Calculated properties

hybrid DFT (HSE06) gives WInO4 in P-3m1 (-1% isotropic strain within the (10-10) plane) a calculated band gap of 5.02 eV.

hybrid DFT (HSE06) gives Al4NPAs2 in P-4m2 a calculated band gap of 1.44 eV.

r2SCANh gives ordered Ga0.75Al0.25P0.25As0.75 in Pmm2 (-3% uniaxial deformation along [100]) a calculated band gap of 1.68 eV.

DFT (r2SCAN) gives Pt2CoNiAl6 in Pm (+1.5% isotropic strain within the (001) plane) a calculated band gap of 0.00 eV.

hybrid DFT (HSE06) gives AuNi2IO6 in R3 (remark: doubtful) a calculated band gap of 1.23 eV.

DFT-PBEsol gives zircon-type ScVO4 in I4_1/amd a calculated band gap of 2.60 eV. Experimentally, it has an optical gap of 3.49 eV (77 K, lowest band of the luminescence excitation spectrum).

DFT (r2SCAN) gives TiCo3Al5 in Imm2 (constrained to the TiPt3Al5 lattice) a calculated band gap of 0.00 eV.

DFT-PBEsol predicts that Pt2Ni3Al5 in P2/m has a calculated band gap of 0.00 eV.

PBEsol+DMFT gives Hf2TiTaO8 in C2/m a calculated band gap of 0.93 eV.

DFT (r2SCAN) predicts that Ni4In in Imma has a calculated band gap of 0.00 eV.

hybrid DFT (HSE06) gives AcCuF6 in R-3m (remark: not the ground state) a calculated band gap of 3.50 eV.

r2SCAN-L gives Ta5Pt in C2/m a calculated band gap of 0.00 eV.

DFT (r2SCAN) predicts that LaZnSi in P-6m2 has a calculated band gap of 0.00 eV.

PBEsol+D3(BJ) gives BiF3 in Cmcm a calculated band gap of 4.75 eV.

DFT-PBEsol gives Na3AlF6 in I4/mmm (under 20 GPa pressure) a calculated band gap of 5.83 eV.

hybrid DFT (HSE06) predicts that CaC4O4 in I41/amd has a calculated band gap of 5.51 eV.

DFT (LDA) predicts that GeS2 in Ibam has a calculated band gap of 1.65 eV. In the lab, GeS2 (phase not stated) shows a band gap of 3.4 eV.

DD-r2SCANH predicts that ordered AlP0.625Sb0.375 in Amm2 has a calculated band gap of 1.51 eV.

rSCAN predicts that Bi2InS4I in C2/m has a calculated band gap of 1.60 eV.

LDA (VWN) predicts that AuAlGeSe4 in I-4 has a calculated band gap of 0.72 eV.

HSE06+D3 gives S in C2/c (+0.75% biaxial strain in the (100) plane) a calculated band gap of 3.23 eV. In the lab, unstrained S (orthorhombic, Fddd) shows a band gap of 2.6 eV.

hybrid DFT (HSE06) gives Zr4Ni5Pt3Sn4 in P-43m a calculated band gap of 0.00 eV.

rev-vdW-DF2 predicts that SrZn2Sb2 in P-3m1 (-1.2% uniaxial deformation along [1-100]) has a calculated band gap of 0.00 eV. Measurements on unstrained SrZn2Sb2 (P-3m1) find a band gap of 0.27 eV (polycrystal, thermal gap from the Seebeck maximum).

DFT (r2SCAN) gives Ca6Ga2O in Fm-3m a calculated band gap of 0.00 eV.